DFT results

PW91 gives Al2NP (P3m1) (+2.4% uniaxial strain along [1-100]) an atomic volume of 15.7 Å^3/atom.
r2SCAN+D3(BJ) gives Hf2ZrS2Se4 (Cm) (at 4 GPa) an atomic volume of 22.2 Å^3/atom.
DFT (PBEsol) predicts that MgCdSc4Se8 (F-43m) has an atomic volume of 24.6 Å^3/atom.
WC gives BiSbAs2O10 (P-1) (+2% biaxial strain in the (100) plane) an atomic volume of 14.6 Å^3/atom.
DFT (r2SCAN) gives GeSi3O8 (P321) (P321 order with 50% unlike pairs) an atomic volume of 16.2 Å^3/atom.
DFT (PBE) predicts that S (Pmma) has an atomic volume of 20.9 Å^3/atom. Experiment gives S (Fddd) a volume of 26.15 Å³/atom (293 K, diffraction).
DFT (PBEsol) gives Mn2SSe (P-6m2) (at 20 GPa) an atomic volume of 12.2 Å^3/atom.
DFT (PBEsol) gives ZrAgZnC2 (I-4m2) (-2.4% biaxial strain in the (001) plane) an atomic volume of 18.0 Å^3/atom.
DFT (PBE) gives Hf3GeO8 (P4/mmm) an atomic volume of 10.6 Å^3/atom.
SevenNet-l3i5 (machine-learned potential) predicts that CdSnSeTe (R3m) has an atomic volume of 28.1 Å^3/atom.
DFT (PBE) predicts that wolframite-type ZnWO4 has an atomic volume of 11.4 Å^3/atom. Experiment gives it a volume of 11.03 Å³/atom (diffraction).
PET-OMat-S (machine-learned potential) predicts that Li2CoGeO4 (P2/m) has an atomic volume of 9.1 Å^3/atom.
RPBE predicts that cubic AlAs (-0.8% biaxial strain in the (110) plane) has an atomic volume of 24.1 Å^3/atom. Experimentally, unstrained AlAs (F-43m) has a volume of 22.67 Å³/atom (diffraction).
PET-OMat-S (machine-learned potential) predicts that Co3NiSi4 (R3) (+1.5% biaxial strain in the (0001) plane) has an atomic volume of 11.2 Å^3/atom.
PET-MAD-S 1.6 (machine-learned potential) predicts that Hf3ZrNb2N6 (P3m1) (-1% biaxial strain in the (0001) plane) has an atomic volume of 11.4 Å^3/atom.
PET-MAD-S 1.6 (machine-learned potential) gives tetragonal CaC2 an atomic volume of 16.2 Å^3/atom. Experiment gives CaC2 (P-1) a volume of 16.32 Å³/atom (diffraction).
GFN1-xTB (tight binding) gives WMoSe4 (P-6m2) (+1% biaxial strain in the (0001) plane) an atomic volume of 19.7 Å^3/atom.
DFT (PBEsol) predicts that In2GaP3 (Imm2) has an atomic volume of 23.5 Å^3/atom.
WC predicts that chalcopyrite CuGaSe2 (at 4 GPa) has an atomic volume of 20.7 Å^3/atom. Experiment gives CuGaSe2 (I-42d) at ambient pressure a volume of 21.76 Å³/atom (293 K, diffraction).
PET-OMat-S (machine-learned potential) predicts that IrO2 (P42/mnm) (-4.5% uniaxial strain along [001]) has an atomic volume of 10.8 Å^3/atom. As measured, unstrained IrO2 (P42/mnm) has a volume of 10.68 Å³/atom (diffraction).
rigid-ion Morse (force field) gives SnGeO4 (Cmmm) an atomic volume of 10.6 Å^3/atom.
DFT-LDA predicts that stannite Cu2CdGeSe4 (-2.4% biaxial strain in the (001) plane) has an atomic volume of 21.8 Å^3/atom.
PBE+U predicts that ScCu2GaO4 (P-3m1) (+0.8% uniaxial strain along [0001]) has an atomic volume of 12.4 Å^3/atom.
DFT (PBEsol) gives C (Fd-3m) (-1% biaxial strain in the (001) plane) an atomic volume of 5.5 Å^3/atom. In the lab, unstrained C (Fd-3m) shows a volume of 5.67 Å³/atom (323 K, diffraction).
PBE+D3(BJ) predicts that CuAlTe2 (I-42d) has an atomic volume of 26.9 Å^3/atom.
DFT (PBE) gives rutile-type CaBr2 an atomic volume of 34.6 Å^3/atom. As measured, CaBr2 (Pnnm) has a volume of 32.74 Å³/atom (diffraction).
DFT (PBEsol) gives Cd3Hg3S4Se2 (Cm) an atomic volume of 26.2 Å^3/atom.
DFT (PBE) gives ZnGePAs (I212121) (+2% uniaxial strain along [010]) an atomic volume of 22.1 Å^3/atom.
DFT-LDA predicts that NbW4 (C2/m) has an atomic volume of 15.7 Å^3/atom.
DFT-LDA predicts that SrBaHf2O6 (P4/mmm) (-0.5% uniaxial strain along [110]) has an atomic volume of 13.7 Å^3/atom.
DFT (PBE) gives Ag2CuIn (Pmm2) an atomic volume of 17.5 Å^3/atom.
DFT-LDA gives NaMoO3 (R-3c) an atomic volume of 11.2 Å^3/atom.